nickel tungstate (space group #13) by GGA-PBEsol => atomic volume 10 Å^3/atom; vs experiment: volume 10.65 Å³/atom (diffraction)